Computed values

1. Ga8BiAs7 in F-43m: DFT-r2SCAN formation energy from the elements -0.4 eV atom⁻¹
2. Sc2S3 in R-3: a fit to the RPA's screening (on r²SCAN's bands) range-separation parameter μ 1.29 Å⁻¹
3. Ca2LaTaO6 in Pc: Boltzmann equation in the hybrid HSE06 HSE06 BTE fraction of phonon thermal conductivity arising from intermode tunneling at 300 K 35.00 %, ratio of κL along the most conductive direction to that along the least conductive at 300 K (Boltzmann transport, HSE06) 1.07, HSE06 lattice thermal conductivity along the least conductive direction at 300 K 1.57 W/(m·K), average phonon linewidth as a percentage of frequency at 300 K from a BTE calculation at the HSE06 level 4.90 %, orientationally averaged κph at T = 300 K from the BTE with HSE06 force constants 1.62 W/(m·K)
4. BaZr(PO4)2 in P-3m1: DFT-HSE06 calculated band gap Eg 5.7 eV
5. SiTeS in C2/m: r²SCAN+rVV10 calculated band gap Eg 1.3 eV
6. cubic Ti2C: DFT-r2SCAN minimum over directions of the phonon-limited resistivity ρ at 300 K (r2SCAN, with SOC correction if any) 27.23 uOhm cm
7. OsSbTe in P21/c: r²SCAN+rVV10 density ρ 10.94 g/cc, formation energy with respect to competing phases -12 meV per atom, atomization energy per atom 4.77 eV atom⁻¹; vs expt.: density = 10.96 g/cm³ (arsenopyrite type, 298 K, X-ray density)
8. Ca2BiScO6 in P2_1/c: r²SCAN+rVV10 r2SCAN-BTE κl ∥ a at 300 K 4.24 W/(m·K), κ_lat,b (300 K, BTE, r2SCAN) 4.25 W/(m·K), κL along c at 300 K (r2SCAN-BTE) 4.62 W/(m·K), phonon mean-free-path at a normalised accumulated thermal conductivity of 0.5 at 300 K (Peierls–Boltzmann equation, r²SCAN) 43.7 nm, direction-averaged phonon thermal conductivity of the isotopically pure crystal at 300 K from the Boltzmann transport equation with r2SCAN 4.47 W/(m·K), r2SCAN BTE 4ph share of heat-carrying phonon scattering at T = 300 K 11.6 %
9. eta-Mn3N2: DFT-r2SCAN density ρ 6.05 g/cc, formation energy with respect to competing phases -57 meV per atom, atomization energy per atom 4.44 eV atom⁻¹, electronic DOS g(EF) 0.28 per eV per atom
10. AgHg2AlS4 in I-4: r²SCAN's bands fitted to HSE06's (with spin-orbit coupling) HSE06 band gap of the underlying bands, including spin–orbit coupling 1.50 eV
11. half-Heusler NbFeSb: DFT-r2SCAN r2SCAN-BTE κl ∥ a at 300 K 30.50 W/(m·K), κ_lat,b (300 K, BTE, r2SCAN) 30.50 W/(m·K), κL along c at 300 K (r2SCAN-BTE) 30.50 W/(m·K), phonon mean-free-path at a normalised accumulated thermal conductivity of 0.5 at 300 K (Peierls–Boltzmann equation, r²SCAN) 53.7 nm, direction-averaged phonon thermal conductivity of the isotopically pure crystal at 300 K from the Boltzmann transport equation with r2SCAN 30.83 W/(m·K), r2SCAN BTE 4ph share of heat-carrying phonon scattering at T = 300 K 3.2 %; vs expt.: thermal conductivity = 17.3 W/(m K) (polycrystal, 99% dense, 295 K, less the electrons' part, laser flash), thermal conductivity = 14 W/(m K) (polycrystal, 295 K, laser flash)
12. GeSiSe3 in P2_1/c: r²SCAN+D4 formation energy from the elements -0.3 eV atom⁻¹
13. Ba2CuGeSi2 in Fmmm: phonons alone in PBEsol, at 300 K electron λ_mfp(300 K) 4.8 nm
14. Zr7Ir3 in P6_3mc: DFT-r2SCAN mean atomic volume 21 Å^3/atom
15. CdIn2GeN4 in Pmn21, (210) surface: DFT-r2SCAN surface energy σ 1.5 J/m²
16. CaCu6Ge2 in P4/mmm, (112) surface: DFT-r2SCAN vacuum work function 4.4 eV
17. Y6OsO12 in R-3: Meep, on r²SCAN with the gap of HSE06 ER of the wire-grid polarizer (WGP) at 193 nm 3.7 dB, TM transmittance of the wire-grid polarizer at 193 nm 78 %
18. Sc4Hf3O12 in P-1: DFT-r2SCAN K0 196 GPa
19. MgPdF6 in R-3: DFT-r2SCAN calculated band gap Eg 2.5 eV
20. MoTe2 in R3m, temperature: 900, bands: hse06, doping: 21: Boltzmann transport with scattering in proportion to the density of states (r²SCAN's bands fitted to HSE06's, with spin-orbit coupling) n-type Seebeck coefficient S (n = 10²¹ cm⁻³, T = 900 K, τ⁻¹ ∝ DOS) -56 μV/K, Seebeck coefficient at 900 K and a hole concentration of 10²¹ cm⁻³ with a scattering rate proportional to the density of states 120 μV/K
21. TiP3O9 in Cc: DFT-HSE06 calculated band gap Eg 3.1 eV
22. Sr3Ga2O6 in I4/mmm, temperature: 300, grain: 20: Boltzmann equation in r²SCAN isotropic average of the lattice thermal conductivity tensor at 300 K (Boltzmann transport, r2SCAN meta-GGA) 5.65 W/(m·K), worst-direction phonon thermal conductivity kph at 300 K (Boltzmann transport, r2SCAN) 4.53 W/(m·K), ratio of maximum to minimum directional lattice thermal conductivity at 300 K from the Boltzmann transport equation with the r2SCAN functional 1.37, average relative linewidth ⟨Γ/ω⟩ at 300 K from the r2SCAN phonon Boltzmann equation 2.96 %, off-diagonal fraction κOD/κL at 300 K (BTE, r2SCAN) 9.63 %, orientationally averaged lattice thermal conductivity κ_lat for 20 nm grains at 300 K from the Boltzmann transport equation with r2SCAN 3.21 W/(m·K)
23. 4H-Ag in P6_3/mmc: DFT-r2SCAN net spin moment 0.0 μ_B/atom
24. Zr3Ru in P4/mmm: DFT-PBEsol logarithmically averaged phonon energy ħω_log 16.3 meV, defect-free London length λL 49 nm, clean-limit coherence length 248 nm, relative width of the superconducting gap distribution on the Fermi surface 58 %, λ⟨ω²⟩ 169 meV²